Calculated properties

When iron aluminum germanide (FeAl₂Ge) (P2₁/m, no. 11) is calculated with r2SCAN, the E_f is -0.09 eV per atom.
When a Ba₃Cd₂Sc₂P₂O₅(105) slab (I4/mmm, no. 139) is calculated with r2SCAN, the specific surface energy is 0.79 J/m².
We ran r2SCAN on SrRu₂SiBi₂ (R3̄m, no. 166) and found that its V/N is 23.0 Å3/atom.
Experimentally, Sb2O5 (phase not stated) has a band gap of 3.0 eV (anodic passive film on the metal). When Sb₂O₅ (C2/c, no. 15) is calculated with r2SCAN+U, the theoretical bandgap is 1.36 eV.
We ran r2SCAN+rVV10 on RuPoBr₆ (Fdd2, no. 43) and found that its V/N is 31.1 Å3/atom.
When RhSbTeO₆ (P1̄, no. 2) is calculated with r2SCAN+rVV10, the E_f is -1.25 eV per atom.
When gallium carbide (Ga₃C) (C2, no. 5) is calculated with PET-MAD, harmonic, on a structure that the potential relaxed and DFT didn't, the frequency of the softest zone-centre optic mode with a machine-learning interatomic potential (negative when imaginary) is -18 1/cm, the highest zone-centre mode wavenumber from an ML force field neglecting LO/TO splitting is 1494 1/cm, the lowest vibrational wavenumber among modes that double the unit cell (machine-learned force field, negative when imaginary) is -17 1/cm and the maximum phonon frequency (machine-learning potential) is 1521 1/cm.
We ran r2SCAN+U+rVV10 on zinc manganese tin oxide (Zn₂MnSnO₆) (R3̄m, no. 166) and found that its V/N is 11.6 Å3/atom.
We ran r2SCAN on intermetallic FeCoAu₂ (P4/nmm, no. 129) (remark: the magnetic order is undecided) and found that its maximum local magnetic moment is 3.17 μ_B, its magnetic polarization J is 0.97 T, its modulus of the electron spin polarization P(E_F) is 19 % and its E(lowest non-FM order) − E(FM) is 0.0 meV per magnetic atom.
We ran r2SCAN+rVV10 on YC (Pbam) and found that its theoretical bandgap is 0.00 eV.
When intermetallic Cs₂Au₂CdBi₂ (C2/m, no. 12) is calculated with HSE06, the theoretical smallest direct gap is 1.98 eV and the theoretical band gap with SOC is 1.44 eV.
When beryllium indium oxide (Be₃In₂O₄) (P4̄m2, no. 115) is calculated with r2SCAN, the calculated density is 5.26 g/cm^3, the decomposition energy (negative if stable) is 194 meV per atom, the cohesion energy is 5.20 eV per atom and the DOS at the Fermi level is 0.07 per eV per atom.
When Mg₂Ga₂PN₅ (P2₁, no. 4) is calculated with r2SCAN+rVV10, the calculated density is 4.35 g/cm^3, the decomposition energy (negative if stable) is 19 meV per atom and the cohesion energy is 4.69 eV per atom.
When an intermetallic LaCuAl(213̄0) slab (P6̄2m, no. 189) is calculated with r2SCAN+rVV10, the specific surface energy is 1.35 J/m².
When gallium carbide (GaC) (P2₁/c, no. 14) is calculated with r2SCAN+rVV10, the net magnetic moment μ is 0.00 μB/atom.
When ScTiSbO₆ (Pna2₁, no. 33) is calculated with r2SCAN+rVV10, the calculated density is 5.10 g/cm^3, the decomposition energy (negative if stable) is 2 meV per atom and the cohesion energy is 6.10 eV per atom.
In experiments on As4O6 (Fd-3m), the formation enthalpy is -1313.9 kJ/mol (octahedral, 298 K). We ran HSE06+D3 on arsenolite (As₄O₆) (Fd3̄m, no. 227) and found that its E_f is -1.19 eV per atom.
We ran r2SCAN+U+rVV10 on Cu₂OF₂ (Fddd, no. 70) and found that its E_f is -1.36 eV per atom.
We ran G0W0 from HSE06 on copper cadmium oxide (CuCdO₂) (P2/c, no. 13) (start: HSE06) and found that its G₀W₀(HSE06) fundamental gap is 1.34 eV, its minimum direct quasiparticle gap within a single spin channel (G_0W_0, HSE06 starting point) is 1.38 eV, its CBM exchange splitting (G0W0, HSE06 starting point) is 0.04 eV and its VBM exchange splitting ΔE_ex (G₀W₀/HSE06) is 0.32 eV.
When monoclinic ZrO₂ (P2₁/c, no. 14) is calculated with r2SCAN, the Debye-averaged speed of sound is 4.39 km/s, the fastest elastic wave speed in any crystal direction is 8.39 km/s, the minimum acoustic velocity v_min over all propagation directions is 3.15 km/s, the characteristic acoustic impedance of the polycrystalline material is 42.4 MRayl and the Cahill's glass limit of the phonon thermal conductivity at 300 K is 1.30 W/(m K).
We ran r2SCAN+rVV10 on lithium zinc scandium sulfide (LiZn₂ScS₄) (Pmn2₁, no. 31) and found that its calculated density is 3.10 g/cm^3, its decomposition energy (negative if stable) is 136 meV per atom and its cohesion energy is 4.06 eV per atom.
When the (310) surface of Co2RuBe3 (C2/m) is calculated with r2SCAN, the specific surface energy is 2.51 J/m².
When Y2CuHfO6 (Pbcn) is calculated with r2SCAN, the E_f is -3.21 eV per atom.
We ran r2SCAN on intermetallic Rb₃Ag₃Bi₂ (R3̄m, no. 166) and found that its net magnetic moment μ is 0.00 μB/atom.
We ran r2SCAN on the (10-14) surface of Sr3NiPd8 (R3m) and found that its specific surface energy is 1.17 J/m².
In experiments on BeAl2O4 (Pnma), the volume is 8.16 Å³/atom (diffraction). We ran r2SCAN on beryllium aluminum oxide (BeAl₂O₄) (Pnma, no. 62) and found that its V/N is 8.1 Å3/atom.
In the lab, TlSbS2 (P-1) shows a volume of 26.66 Å³/atom (diffraction). We ran r2SCAN+rVV10 on TlSbS₂ (R3̄m, no. 166) and found that its V/N is 25.5 Å3/atom.
We ran r2SCAN on lanthanum manganese nitride (La₃MnN₅) (I4/mcm, no. 140) and found that its calculated density is 6.81 g/cm^3, its decomposition energy (negative if stable) is -2 meV per atom, its cohesion energy is 5.57 eV per atom and its DOS at the Fermi level is 0.36 per eV per atom.
When intermetallic NiPd₃Cu₂ (P3̄m1, no. 164) is calculated with PBEsol, the net magnetic moment μ is 0.22 μB/atom.
We ran r2SCAN on Nb3V2Ge (C2) and found that its V/N is 15.9 Å3/atom.
We ran r2SCAN+U on beta-MnO₂ and found that its net magnetic moment μ is 0.00 μB/atom.
When Ag₂CuO(SeO₃) (Pc, no. 7) is calculated with r2SCAN+rVV10, the maximum local magnetic moment is 0.58 μ_B, the magnetic polarization J is 0.00 T and the E(lowest non-FM order) − E(FM) is -47 meV per magnetic atom.